Simulation summary

Calculations on KCrP₂SeS₆ (space group C2, No. 5) with r2SCAN+rVV10 yield a volume of 23.8 Å³ per atom.
Calculations on ScRu₃Ga₂ (space group Cmmm, No. 65) with DFT-r2SCAN yield a volume of 14.4 Å³ per atom.
Calculations on SrReCl₆ (space group R3̄, No. 148) with r2SCAN+rVV10 yield a volume of 26.2 Å³ per atom.
With DFT-r2SCAN, we obtain for Am₆ZrO₁₂ (space group R3̄, No. 148) a volume of 14.6 Å³ per atom.
Calculations on Ca₂MnGaS₅ (space group Cmc2₁, No. 36) with DFT-r2SCAN yield a volume of 20.9 Å³ per atom.
Calculations on Cu₂C₃N₃H₅I₂ (space group P1̄, No. 2) with r2SCAN+rVV10 yield a volume of 14.4 Å³ per atom. Experiment gives Cu2C3N3H5I2 (P-1) a volume of 15.11 Å³/atom (293 K, diffraction).
Calculations on MgP₄O₁₁ (space group P2₁/c, No. 14) with DFT-r2SCAN yield a volume of 13.0 Å³ per atom. As measured, MgP4O11 (P21/c) has a volume of 12.92 Å³/atom (diffraction).
With DFT-r2SCAN, we obtain for Ag4Au2Ga (space group P-1) a volume of 17.2 Å³ per atom.
With r2SCAN+U, we obtain for MnGaMoO6 (space group P42nm) a volume of 10.1 Å³ per atom.
With DFT-r2SCAN, we obtain for Y₃Zn₂Ga₄ (space group C2/m, No. 12) a volume of 20.2 Å³ per atom.
With r2SCAN+U, we obtain for K2CeAlSi4O12 (space group C2/c) a volume of 15.4 Å³ per atom.
Calculations on C₉H₁₂CuN₄O₆ (space group P1̄, No. 2) with r2SCAN+rVV10 yield a volume of 9.4 Å³ per atom.
Calculations on C₆H₁₂N₂O₆P₂Zn₂ (space group P2₁/c, No. 14) with r2SCAN+rVV10 yield a volume of 9.0 Å³ per atom. Experiment gives it a volume of 9.27 Å³/atom (150 K, diffraction).
With DFT-r2SCAN, we obtain for La2Mg17 (space group P63/mmc) a volume of 24.7 Å³ per atom. Experiment gives it a volume of 25.05 Å³/atom (diffraction).
Calculations on Ba₂Cu₂AlF₁₂ (space group P1̄, No. 2) with DFT-r2SCAN yield a volume of 12.9 Å³ per atom.
With DFT-r2SCAN, we obtain for AgPO₃ (space group P2₁/c, No. 14) a volume of 13.2 Å³ per atom. When AgPO3 (P21/c) is measured, the volume is 13.11 Å³/atom (diffraction).
With DFT-r2SCAN, we obtain for CoTa₃S₆ (space group P6₃22, No. 182) a volume of 17.4 Å³ per atom.
With DFT-r2SCAN, we obtain for Ba₂Ag₃Ga₅ (space group P4̄m2, No. 115) a volume of 23.3 Å³ per atom.
Calculations on Ti₆FeZn (space group I4/mmm, No. 139) with DFT-r2SCAN yield a volume of 15.8 Å³ per atom.
With r2SCAN+U, we obtain for Li4CuMn3(PO4)4 (space group Pm) a volume of 10.6 Å³ per atom.
Calculations on RbPbSb (space group Pnma) with r2SCAN+rVV10 yield a volume of 38.4 Å³ per atom.
With DFT-r2SCAN, we obtain for Nb₁₂InAl₃ (space group Pmmm, No. 47) a volume of 17.7 Å³ per atom.
Calculations on SrMn2Al9 (space group P6/mmm) with DFT-r2SCAN yield a volume of 18.3 Å³ per atom.
With r2SCAN+U+rVV10, we obtain for TlSrFe2Br8 (space group P1) a volume of 33.6 Å³ per atom.